Computed values

crystal	space group	system	experiment	method	remark	result
Al<sub>4</sub>CrHf	Pmma	(001) face, 19.7 Å film	-	HSE06	-	density of states within about 0.2 eV of the Fermi level 0.328 states/eV per atom; spin polarisation near the Fermi level 4.15 %; largest spin moment on one atom 3.691 μB
BiY<sub>4</sub>Te<sub>3</sub>	Cmmm	neutral Bi vacancy, 32-atom cell, from the pure elements	-	PET-OMAD-S (machine-learned potential)	-	formation energy 2.72 eV
Cd<sub>7</sub>Se<sub>3</sub>Te<sub>4</sub>	R3m	As incorporated on the Te sublattice (site 1 of 4), 1 in 12	-	MS1	doubtful: the moment doesn't fit the electron count, so bands are partly filled on this k-mesh	net spin moment of the cell 0.523 μB; largest spin moment on one atom 0.062 μB
hexagonal Gd2O3	P-3m1	-	Gd2O3 (Ia-3): density = 7.61 g/cm³	PBEsol	-	lattice constant a 3.705 Å; lattice constant c 5.834 Å; density 8.677 g/cm³; mean distance to the nearest neighbour 2.299 Å; shortest distance between two atoms 2.229 Å
ZnBaOS	Pca2<sub>1</sub>	(110) face, 10.2 Å film	bulk ZnBaOS (Cmcm): band gap = 3.9 eV (powder, diffuse reflectance)	sX-LDA	-	calculated band gap 2.67 eV
AlZr<sub>3</sub>C<sub>2</sub> MAX phase	P6<sub>3</sub>/mmc	Zn incorporated on the Al sublattice, 1 in 6	-	r2SCAN	-	density of states within about 0.4 eV of the Fermi level 0.333 states/eV per atom
Sc2HfIr2	P-3m1	(11-20) surface, 8.9 Å film	-	r2SCAN	-	mean distance to the nearest neighbour 2.641 Å; distance between the film's outermost nuclei 6.765 Å; shortest distance between two atoms 2.601 Å
In<sub>2</sub>CdO<sub>4</sub>	I4<sub>1</sub>/amd	Ca incorporated on the Cd sublattice, 1 in 4	-	r2SCAN+D3(BJ)-ATM	-	substitution energy -3.97 eV
Ga4Al3AsSb6	Cm	Zn substituting for Ga (site 3 of 4), 1 in 12	-	optB88-vdW	doubtful: it includes the strain energy of another functional's geometry	substitution energy 0.42 eV
CdCu<sub>2</sub>GeS<sub>2</sub>Te<sub>2</sub>	Fmm2	-	-	r2SCAN	-	lattice constant a 8.244 Å; lattice constant b 8.289 Å; lattice constant c 11.22 Å
Sn<sub>2</sub>TaS<sub>4</sub>Se<sub>2</sub>	C2/m	-	-	rVV10	-	formation energy -0.59 eV per atom
AlZr<sub>2</sub>C	R-3m	(11-20) face, 6.6 Å film	-	HSE06	-	calculated band gap 0.00 eV
PdPt<sub>5</sub>Se<sub>12</sub>	C2/m	neutral Pt self-interstitial, 36-atom cell	-	r2SCAN+D3(BJ)-ATM	-	density of states within about 0.4 eV of the Fermi level 0.302 states/eV per atom
ScY<sub>5</sub>Sb<sub>6</sub>	C2/m	Sn incorporated on the Sb sublattice (site 2 of 2), 1 in 18	-	r2SCAN	-	substitution energy 1.54 eV
Zn<sub>3</sub>CdS<sub>2</sub>Te<sub>2</sub>	Pm	-	-	DSH	-	calculated widest gap near the Fermi level 1.713 eV; calculated gap between filled and empty levels 1.713 eV
Pt2Ni4Al5Ga	I4mm	far pair	-	PET-MAD-S 1.6 (machine-learned potential)	-	interaction energy of the pair (negative for attraction) 0.165 eV
Co<sub>4</sub>Rh<sub>2</sub>Ir	C2/m	-	-	HSE06	-	density of states within about 0.4 eV of the Fermi level 0.460 states/eV per atom; spin polarisation near the Fermi level -47.00 %; largest spin moment on one atom 2.218 μB
SrMgZn	P4/nmm	(101) surface, 7.9 Å film	-	PBEsol	-	density of states within about 0.2 eV of the Fermi level 0.841 states/eV per atom
CoHf<sub>2</sub>Ge<sub>2</sub>	P4/mbm	-	-	PBEsol	-	formation energy -0.65 eV per atom
TlK<sub>2</sub>Cl<sub>3</sub>	Immm	(001) face, 20.0 Å film	-	HISS	-	calculated smallest direct gap 5.132 eV
FeCo<sub>2</sub>Si	Fm-3m	Ru incorporated on the Co sublattice, 1 in 16	-	HSE06	doubtful: it includes the strain energy of another functional's geometry	substitution energy -0.20 eV
CuHg2GaTe2S2	C2	-	-	r2SCANh	doubtful: it includes the strain energy of another functional's geometry	energy of mixing from CuHg2GaS4 and CuHg2GaTe4 in the I-42m structure 22.34 meV/atom
VSn2	I4/mcm	(100) surface, 10.0 Å film	-	HSE06	-	calculated band gap 0.00 eV
UK<sub>2</sub>O<sub>4</sub>	I4/mmm	(001) face, 19.8 Å film	-	r2SCAN+SOC	-	electron affinity 1.95 eV
Ag<sub>2</sub>GeS<sub>3</sub>	Imm2	(010) face, 11.6 Å film	-	LDA	-	density of states within about 0.2 eV of the Fermi level 0.092 states/eV per atom
AuI	Cmme	S incorporated on the I sublattice, 1 in 16	-	r2SCAN+rVV10	doubtful: the moment doesn't fit the electron count, so bands are partly filled on this k-mesh	net spin moment of the cell 0.704 μB; largest spin moment on one atom 0.337 μB
GaRh<sub>2</sub>Mn	Fm-3m	-	-	r2SCAN	-	density of states within about 0.4 eV of the Fermi level 0.590 states/eV per atom; spin polarisation near the Fermi level 59.43 %; largest spin moment on one atom 3.856 μB
InHg<sub>2</sub>CuSe<sub>4</sub>	Cm	(010) face, 8.4 Å film	-	PBEsol	-	electron affinity 4.47 eV
HgAl2Po4	I-4	Te substituting for Po, 1 in 20	-	HSE06	-	calculated widest gap near the Fermi level 0.961 eV; calculated gap between filled and empty levels 0.961 eV
ScAgSe2	R3m	Te substituting for Se (6-fold site), 1 in 14	-	r2SCAN	-	lattice constant a 3.951 Å; lattice constant c 21.42 Å; mean distance from the doped site to its 6 nearest neighbours 2.919 Å; change in volume per atom 1.473 %
GaAl2PSb2	P1	neutral Al vacancy (site 4 of 4), 24-atom cell	-	WC	-	calculated gap between filled and empty levels 0.000 eV
In2Ga5Sb7	R3m	neutral In vacancy (site 2 of 2), 42-atom cell	-	r2SCAN+D3(BJ)-ATM	-	calculated gap between filled and empty levels 0.000 eV